Simulation summary

GGA-PBEsol run on Ca2ReRh3 (R-3m, #166) finished: DOS near EF (about ±0.4 eV) = 0.598 states/eV per atom
r2SCAN-L run on Cu3AsTe4 (Pm, #6) finished: DOS near EF (about ±0.2 eV) = 0.553 states/eV per atom
LDA run on C24H12Cl4N4O2S8 (P-1, #2), at 6 gigapascals finished: average volume per atom = 9.9 Å3/atom; vs measured: C24H12Cl4N4O2S8 (P-1) at ambient pressure: volume = 13.26 Å³/atom (293 K, diffraction)
GGA-PBEsol run on AuBi (P63/mmc, #194) finished: calculated bandgap = 0.00 eV
r²SCAN run on Ti2CoCu (P4/mmm, #123) (remark: doubtful) finished: average volume per atom = 13.9 Å3/atom
HLE16 run on Na4Li4HfZrO8 (P-1, #2) (remark: doubtful) finished: mh* (harmonic average over directions) = 1.924 m0
vdW-DF2 run on Cu4Hg2SnGeSe8 (Amm2, #38) finished: calculated bandgap = 0.00 eV
r2SCAN+rVV10 run on IrPb (P63/mmc, #194) finished: average volume per atom = 20.9 Å3/atom; vs measured: volume = 19.21 Å³/atom (diffraction)